Calculated properties

compound & space group & system & functional & remark & volume [Å³ per atom] & measured \\
\hline
V₂H & #21 & - & SOGGA & - & 9.5 & - \\
GaAu₂Mn & #225 & - & r²SCAN & - & 16.4 & - \\
Si₅C & #187 & - & GGA-PBEsol & - & 16.5 & - \\
ZnO & F-43m & -2.4% uniaxial strain along [001] & mBEEF & doubtful: the cell isn't fully relaxed & 12.1 & unstrained ZnO (P63mc): volume = 11.90 Å³/atom (298 K, diffraction) \\
Ga₆InP₇ & #160 & - & GFN1-xTB (tight binding) & - & 22.8 & - \\
IrLaAs & #109 & biaxially strained by +1% in the (100) plane & r²SCAN & - & 22.3 & - \\
SrZn2P2 & P-3m1 & - & GGA-PBEsol & - & 19.8 & - \\
TaZr₂C₂ & #15 & - & GGA-PBEsol & - & 14.4 & - \\
Ta3In & P63/mmc & - & rSCAN & - & 18.9 & - \\
MgSrO₂ & #152 & - & optB86b-vdW & - & 15.4 & - \\
Al₅P₃As₂ & #160 & - & r²SCAN & - & 21.4 & - \\
GaNi₃Si₂ & #191 & - & r²SCAN & - & 12.9 & - \\
OsO₄ & #121 & pressure: 6 GPa & r²SCAN+D3(BJ) & - & 12.6 & OsO4 (C2) at ambient pressure: volume = 16.43 Å³/atom (diffraction) \\
BaSrAgBi & F-43m & +4.5% biaxial strain in the (111) plane & r²SCAN & - & 37.1 & - \\
GaAl₂InP₃As & #38 & - & GGA-PBEsol & - & 22.1 & - \\
SiGe & #44 & - & GGA-PBEsol & - & 22.5 & - \\
Hg₃CdSTe₃ & #160 & - & MS0 & - & 32.2 & - \\
HgLaScCd & F-43m & - & r²SCAN & - & 26.2 & - \\
face-centered cubic Au & - & - & r²SCAN+SOC & - & 17.4 & volume = 16.96 Å³/atom (diffraction) \\
Ga₃In₂P₃As₂ & #160 & biaxially strained by +1.5% in the (112̄0) plane & r²SCAN & - & 23.9 & - \\
SnGe₂Si₅ & #25 & biaxially strained by -3.6% in the (100) plane & OFR2 & - & 21.0 & - \\
Zn₄HgSTe₄ & #160 & - & r²SCAN+D3(BJ) & - & 27.5 & - \\
Cu₃Ni₂Zr & #65 & - & r²SCAN & - & 13.1 & - \\
TiSTe & P-3m1 & -3% biaxial strain in the (0001) plane & r²SCAN+rVV10 & - & 21.9 & - \\
ZnMgC₄N₄S₄ & #82 & - & r²SCAN0 & - & 21.9 & - \\
Ti3AlC & Pm-3m & - & HSE03 & - & 14.3 & - \\
L12 LaPb3 & Pm-3m & - & DFT-LDA & - & 28.1 & volume = 29.52 Å³/atom (diffraction) \\
Rh₂Cu & #139 & - & r²SCAN & - & 13.1 & - \\
B2 YZn & Pm-3m & at 0.5 GPa & DFT-LDA & - & 20.8 & YZn (Pm-3m) at ambient pressure: volume = 22.90 Å³/atom (diffraction) \\
SbAs₂P₉ & #1 & - & rVV10 & doubtful & 21.9 & - \\
AlTe & #225 & - & LAK & - & 25.5 & - \\
Ag₂SrS₂ & #141 & +1% [110] uniaxial strain & r²SCAN & - & 24.0 & - \\